First-principles data

Task: estimate the DFT (PBEsol) result for AuCu3-type ScIn3 (remark: doubtful).
Answer: average Fermi velocity 5.940 10⁵ m/s

Q: What does GFN1-xTB (tight binding) give for Ge3C [P-4m2] (remark: without LO-TO splitting)?
A: The highest optical phonon frequency at Γ is 442 cm^-1.

Q: What does DFT (PBE) give for AlSb [F-43m] (at 2 GPa)?
A: The volume per atom is 29 Å³ per atom.
In the lab, AlSb (F-43m) at ambient pressure shows a volume of 28.86 Å³/atom (diffraction).

Q: What does DFT (PBEsol) give for RuCuAl4 [I422, No. 97]?
A: The cell length a is 5.941 Å, the lattice constant c is 5.119 Å, the density is 5.009 g cm⁻³ and the mean nearest-neighbor separation is 2.542 Å.

Task: estimate the optB88-vdW result for gamma-CuTi-type ZrAg.
Answer: volume per atom 20 Å³ per atom
Measurements on it find a volume of 19.85 Å³/atom (diffraction).

Q: What does WC give for B2 AlPt?
A: The near-Fermi-level density of states (DOS, window half-width ≈ 0.2 eV) is 0.330 states/eV per atom.

Task: estimate the r2SCAN meta-GGA result for HfSnC2 [P-4m2, No. 115].
Answer: density 8.290 g cm⁻³, mean nearest-neighbor separation 2.177 Å, cell length a 3.580 Å, lattice constant c 5.021 Å and mean distance d_avg of the 4 nearest atoms from the Sn site 2.205 Å

Q: What does DFT (PBEsol) give for TaVN [P3m1, No. 156] (constrained to the TaVC lattice)?
A: The ρab (phonon-limited, 300 K) is 16.89 μΩ·cm, the phonon-limited resistivity along the c axis at 300 K is 14.35 μΩ·cm, the e-ph coupling constant is 0.373 and the electron mean free path (EMFP) at 300 K is 6.574 nm.

Q: What does optB88-vdW give for zinc-blende boron phosphide [F-43m, No. 216]?
A: The volume per atom is 12 Å³ per atom.
In experiments on it, the volume is 11.68 Å³/atom (diffraction).

Task: estimate the DFT (PBEsol) result for Ga3P2As [I-4m2, No. 119].
Answer: mh* (harmonic average over directions) 0.166 m0, isotropic shear modulus μ (Hill approximation) 49.59 GPa, Hill Young's modulus EH 123.1 GPa, elastic stiffness coefficient c11 154.6 GPa and elastic stiffness coefficient c12 27.45 GPa

Q: What does PET-OMAD-S (machine-learned potential) give for tetragonal perovskite PTO?
A: The volume per atom is 13 Å³ per atom.
When it is measured, the volume is 12.67 Å³/atom (158 K, diffraction).

Q: What does PET-OMAD-S (machine-learned potential) give for Ca2AsI [R-3m, No. 166]?
A: The volume per atom is 30 Å³ per atom.
In the lab, it shows a volume of 31.10 Å³/atom (diffraction).

Q: What does DFT (PBEsol) give for fluorite-type PtGa2 (constrained to the PtAl2 lattice)?
A: The mean nearest-neighbor separation is 2.553 Å and the mean distance d_avg of the 4 nearest atoms from the Ga site is 2.553 Å.

Task: estimate the PBE+D3 result for Na2HgO2 [I4/mmm, No. 139].
Answer: volume per atom 16 Å³ per atom
Experiment gives it a volume of 15.58 Å³/atom (diffraction).

Task: estimate the DFT (PBE) result for zinc-blende indium(III) phosphide (uniaxial [001] strain of -3%).
Answer: volume per atom 26 Å³ per atom
Experimentally, unstrained InP (F-43m) has a volume of 25.41 Å³/atom (diffraction).

Q: What does PW91 give for NaLi3Br4 [Pm-3m] (remark: doubtful)?
A: The mh* (harmonic average over directions) is 0.896 m0.

Q: What does r2SCAN meta-GGA give for L12 MgAg3 [Pm-3m, No. 221] (-1.6% equibiaxial strain in (001))?
A: The near-Fermi-level density of states (DOS, window half-width ≈ 0.2 eV) is 0.263 states/eV per atom, the average Fermi velocity is 12.93 10⁵ m/s, the Drude ħω_p (rms average over x, y and z) is 8.986 eV, the free-carrier plasma energy in the ab plane is 8.919 eV, the ħω_p,c is 9.120 eV and the directionally averaged resistivity–mean free path product is 8.536 10⁻¹⁶ Ω m².

Task: estimate the DFT (PBEsol) result for rock-salt lanthanum monoselenide [Fm-3m, No. 225] (+0.5% equibiaxial strain in (001)).
Answer: volume per atom 28 Å³ per atom
Experiment gives unstrained LaSe (Fm-3m) a volume of 27.82 Å³/atom (diffraction).

Q: What does DFT (PBEsol) give for ε-titanium dihydride (under 12 GPa)?
A: The (V − V0)/V0 is -6.819 %.

Q: What does DFT (PBE) give for β-lead(II) fluoride (remark: without LO-TO splitting)?
A: The highest optical phonon frequency at Γ is 240 cm^-1.
Experiment gives it a highest zone-centre phonon of 257 cm⁻¹ (300 K, Raman scattering).

Q: What does DFT (PBEsol) give for FeB-type titanium monoboride?
A: The volume per atom is 10 Å³ per atom.
In experiments on it, the volume is 10.67 Å³/atom (diffraction).

Task: estimate the DFT-LDA result for rock-salt BaTe [Fm-3m] (+0.75% uniaxial strain along [110]).
Answer: mh* (harmonic average over directions) 0.334 m0, energy difference ΔE with respect to the unstrained lattice 0.268 meV/atom and longitudinal stress in uniaxial tension (+) or compression (−) 0.279 GPa

Q: What does r2SCAN meta-GGA give for TiAgAl2 [P-6m2] (remark: doubtful)?
A: The e-ph coupling constant is 0.398.

Q: What does PET-MAD-S 1.6 (machine-learned potential) give for Pt2Si [I4/mmm] (-1.5% biaxial strain in the (001) plane)?
A: The lowest ω_opt(Γ) (< 0 if imaginary) is 130.3 cm^-1.

Q: What does LAK give for mercuric sulfide [P3121, No. 152] (remark: doubtful: it includes the strain energy of another functional's geometry)?
A: The formation energy from the elements is 0.2 eV per atom.
Experiment gives it a formation enthalpy of -58.2 kJ/mol (298 K, red form).

Q: What does MACE-MPA-0 (machine-learned potential) give for Ta2NbN3 [R32, No. 155]?
A: The elastic stiffness coefficient c44 is 124.8 GPa, the Poisson's ratio (Voigt–Reuss–Hill average) is 0.315, the longitudinal wave velocity of the polycrystalline aggregate is 7.108 km s⁻¹, the shear sound speed (polycrystalline) is 3.696 km s⁻¹ and the θD^el is 555.2 K.

Q: What does MACE-MPA-0 (machine-learned potential) give for hexagonal close-packed zinc (under 10 GPa)?
A: The volume per atom is 13 Å³ per atom.
Experiment gives Zn (P63/mmc) at ambient pressure a volume of 15.21 Å³/atom (diffraction).

Task: estimate the DFT (PBE) result for A-type scandia.
Answer: calculated bandgap 3.5 eV
Experiment gives Sc2O3 (Ia-3) a band gap of 6.3 eV.

Q: What does rigid-ion Morse (force field) give for Mg2GeO4 [Fd-3m] (+1.5% biaxial strain in the (001) plane)?
A: The volume per atom is 11 Å³ per atom.
When unstrained Mg2GeO4 (Fd-3m) is measured, the volume is 10.01 Å³/atom (diffraction).

Q: What does DFT (PBEsol) give for ScCu2In [Fm-3m, No. 225] (constrained to the TiCu2In lattice)?
A: The elastic stiffness coefficient c44 is 102.3 GPa, the Poisson's ratio (Voigt–Reuss–Hill average) is 0.314, the longitudinal wave velocity of the polycrystalline aggregate is 5.443 km s⁻¹, the shear sound speed (polycrystalline) is 2.837 km s⁻¹ and the θD^el is 386.2 K.

Q: What does DFT (PBEsol) give for silicon carbide [P3m1, No. 156] (under 2.5 GPa)?
A: The (V − V0)/V0 is -1.099 %.

Task: estimate the GW (G₀W₀@PBE) result for ZnO [F-43m] (-4.5% uniaxial strain along [111]).
Answer: calculated Eg^dir 1.762 eV
In experiments on unstrained ZnO (zinc blende, F-43m), the band gap is 3.27 eV.